DFT results

TPSS run on CaZrSb2 (R-3m) finished: V/N = 28.1 Å³ per atom
GFN1-xTB (tight binding) run on 4H-Ge (P63/mmc) finished: V/N = 24.4 Å³ per atom; vs measured: Ge (Fd-3m): volume = 22.64 Å³/atom (298 K, diffraction)